First-principles data

| Crystal | Space group | System | lab value | Method | Remark | Calculated energy gap [eV] |
|---|---|---|---|---|---|---|
| K₆OTe₂ | #164 | - | - | mBJ | - | 3.55 |
| Y₂AsBi | #129 | - | - | r2SCAN meta-GGA | - | 0.00 |
| zinc rhodate | #227 | - | band gap 2.1 eV (normal spinel, approximate value, ligand-field gap) | r2SCAN-L | - | 1.15 |
| CoAgTe₄ | #10 | external pressure of 1 GPa | - | PBEsol+DMFT | - | 0.00 |
| ScYAl2N4 | P2/m | - | - | HSE06 hybrid DFT | - | 1.72 |
| lithium iodide | #194 | - | LiI (rock salt, Fm-3m): band gap 6.1 eV (mostly low-temperature values) | HSE06 hybrid DFT | - | 4.81 |
| Ge₂NiF₆ | #147 | - | - | PBEsol+DMFT | - | 5.36 |
| ordered Sn₀.₂₅Si₀.₃₇₅Ge₀.₃₇₅ | #6 | - | - | DFT-LDA | - | 0.00 |
| SrNiSeO₆ | #149 | - | - | B3PW91 | - | 3.32 |
| magnesium germanium nitride | #166 | +1% strain along [112̄0], no Poisson relaxation | MgGeN2 (Pna21): band gap 4.28 eV (film, optical transmittance) | HSE06@PBE | - | 3.50 |
| K₂MgBrClI₂ | #71 | - | - | PBE0-1/3 | - | 5.81 |
| Sr2CaSnSe4 | P2/m | - | - | HISS | - | 2.56 |
| Ag₃Al | #65 | - | - | r2SCAN meta-GGA | - | 0.00 |
| CaMgZn₂In | #119 | using the CaMgZn₂Al cell parameters | - | HSE06 hybrid DFT | - | 0.00 |
| Hf₂ZrSiO₈ | #82 | - | - | r2SCAN meta-GGA | - | 4.78 |
| ordered Mg₀.₅Zn₀.₅O | #65 | ε_biax = -1.5% in the (001) plane | Mg0.5Zn0.5O (alloy, P63mc): band gap 4.5 eV (film) | HSE06 hybrid DFT | - | 3.74 |
| powellite (calcium molybdenum oxide) | - | uniaxially strained by +1% along [001] | unstrained CaMoO4 (I41/a): band gap 3.87 eV (powder, optical band gap) | HSE06 hybrid DFT | - | 4.89 |
| Ti₂S | #194 | using the Hf₂S cell parameters | unstrained Ti2S (Pnnm): band gap 0 eV (metallic, no gap) | DFT-LDA | - | 0.00 |
| LiTiTe₂ | #164 | using the LiScTe₂ cell parameters | - | HSE06 hybrid DFT | doubtful | 1.25 |
| FeIr₅ | #65 | uniaxially strained by -1.2% along [100] | - | HSE06 hybrid DFT | - | 0.00 |
| ordered MgP₀.₅Sb₁.₅ | #36 | - | - | r2SCAN+D4 | - | 0.35 |
| TaMo₂ | #67 | - | - | OFR2 | - | 0.00 |
| β-Ti₃Au | - | - | band gap 0 eV (A15, a metal, no gap) | r2SCAN+SOC | - | 0.00 |
| LiVCoAl | F-43m | +2.4% biaxial strain in the (001) plane | - | B1WC | - | 0.86 |